Computed values

1. CrB-type CaSi, at 2 GPa: DFT-PBEsol room-temperature resistivity 30.1 uOhm cm [experiment: CaSi (Cmcm) at ambient pressure: resistivity = 282 μΩ cm (polycrystal, 273 K)]
2. AgAl$_{3}$ (I4/mmm): DFT-r2SCAN room-temperature resistivity 5.9 uOhm cm
3. WC-type TaC: DFT-PBEsol (remark: doubtful) room-temperature resistivity 71.1 uOhm cm [experiment: TaC (fcc, Fm-3m): resistivity = 30 μΩ cm (293 K)]
4. AlHfC$_{2}$ (P$\bar{6}$m2): DFT-PBEsol room-temperature resistivity 28.1 uOhm cm
5. LaRuC (P4/nmm): DFT-PBEsol room-temperature resistivity 70.5 uOhm cm
6. φ-AgIn2 (I4/mcm), +1% biaxial strain in the (001) plane, other dimensions held: DFT-PBEsol room-temperature resistivity 11.1 uOhm cm
7. anti-CdI2-type Ag$_{2}$F, +1% uniaxial strain along [1-100]: DFT-PBEsol room-temperature resistivity 14.4 uOhm cm [experiment: unstrained Ag2F (P-3m1): resistivity = 90.9 μΩ cm (in the basal plane, 295 K, conductivity, along metallic layers)]
8. 9R Li (R$\bar{3}$m): DFT-PBEsol room-temperature resistivity 10.2 uOhm cm [experiment: Li (bcc, Im-3m): resistivity = 8.55 μΩ cm (273 K)]